Simulation summary

tetragonal CoPdNi6 (space group P4/mmm) / DFT (PBEsol) / volume per atom 11.0 Å3/atom
rhombohedral Fe2InO4 (space group R-3m), (0001) in-plane biaxial strain of +1.5% / PET-OMat-S (machine-learned potential) / volume per atom 12.7 Å3/atom
monoclinic Nb2S5 (space group P2/m), under 3 GPa pressure / DFT (PBEsol) / volume per atom 22.9 Å3/atom
SnTiO2Se (space group Pmm2), at 5 GPa / DFT (PBEsol) / volume per atom 15.4 Å3/atom
monoclinic W3MoSe3Te5 (space group Pm), +0.8% uniaxial deformation along [010] / DFT-LDA / volume per atom 23.0 Å3/atom
orthorhombic Li2Ni3C2 (space group Pbam) / DFT (PBE) / volume per atom 8.9 Å3/atom
SiGe (space group P3m1) / GFN1-xTB (tight binding) / volume per atom 23.1 Å3/atom
hexagonal ordered W0.5Mo0.5S2 (space group P-6m2), +2.4% uniaxial deformation along [11-20] / PET-OMAD-S+D3(BJ) (machine-learned potential) / volume per atom 16.6 Å3/atom
Na2MgGeO4 (space group C2/m), +3% biaxial strain in the (001) plane / DFT (PBEsol) / volume per atom 10.8 Å3/atom
rhombohedral Ta3Co8Al (space group R3m), under 10 GPa pressure / EAM (force field) / volume per atom 12.4 Å3/atom
rhombohedral ordered In0.2Al0.8Sb (space group R3m) / r²SCAN+rVV10 / volume per atom 30.3 Å3/atom
trigonal Tl8TeS3Se4 (space group P3m1) / PBE+D3(BJ) / volume per atom 30.9 Å3/atom
monoclinic LuNbP2I2 (space group Pm) / MACE-MPA-0+D3(BJ) (machine-learned potential) / volume per atom 28.0 Å3/atom
B2 RhAl / DFT-LDA / volume per atom 12.8 Å3/atom
monoclinic Sn4S2SeTe (space group C2/m), (100) in-plane biaxial strain of +0.5% / DFT (PBE) / volume per atom 28.0 Å3/atom
orthorhombic Mn2Fe2PdNi11 (space group Amm2) / SevenNet-l3i5 (machine-learned potential) / volume per atom 11.4 Å3/atom
monoclinic GeSi3C3Sn (space group Cm) / DFT (PBEsol) / volume per atom 13.8 Å3/atom
rhombohedral MgZnSnSiO6 (space group R3) / DFT (PBE) / volume per atom 10.4 Å3/atom
rocksalt BaTe (space group Fm-3m), +2.4% uniaxial deformation along [001] / DFT (PBE) / volume per atom 45.3 Å3/atom; vs measured: unstrained BaTe (Fm-3m): volume = 42.62 Å³/atom (diffraction)
cubic Laves phase CaAl2 / SevenNet-0 (machine-learned potential) / volume per atom 21.5 Å3/atom; vs measured: volume = 21.49 Å³/atom (diffraction)
half-Heusler ErNiSb (space group F-43m), (001) in-plane biaxial strain of -1.5% / MACE-MPA-0 (machine-learned potential) / volume per atom 20.7 Å3/atom; vs measured: unstrained ErNiSb (F-43m): volume = 20.55 Å³/atom (diffraction)
rocksalt PbTe (space group Fm-3m) / DFT (PBE) / volume per atom 35.4 Å3/atom; vs measured: volume = 33.36 Å³/atom (120 K, diffraction)
rhombohedral ordered Hf0.2Ti0.8N (space group R-3m), (0001) in-plane biaxial strain of +1% / DFT (PBEsol) / volume per atom 9.9 Å3/atom
TaVO5 (space group I4mm) / DFT (PBEsol) / volume per atom 17.0 Å3/atom; vs measured: TaVO5 (Pnma): volume = 16.19 Å³/atom (diffraction)
trigonal ZrSiC2 (space group P3m1) / PET-OMat-S+D3(BJ) (machine-learned potential) / volume per atom 13.2 Å3/atom
orthorhombic ordered Zr0.75Ti0.25O2 (space group Pmm2) / rigid-ion Morse (force field) / volume per atom 11.3 Å3/atom
hexagonal VReS4 (space group P-6m2), under 6 GPa pressure / vdW-DF-C09 / volume per atom 15.1 Å3/atom
GaSb, under 4 GPa pressure / DFT (PBE) / volume per atom 27.8 Å3/atom
tetragonal HfSi5N8 (space group I-4) / GFN1-xTB (tight binding) / volume per atom 11.0 Å3/atom
tetragonal InSb (space group P4/mmm) / DFT (PBEsol) / volume per atom 26.5 Å3/atom; vs measured: InSb (F-43m): volume = 34.12 Å³/atom (diffraction)
BaSrNb2O6 (space group Fm-3m) / DFT (r2SCAN) / volume per atom 13.5 Å3/atom
trigonal Al3As2Sb (space group P3m1) / revPBE+D3(BJ) / volume per atom 24.1 Å3/atom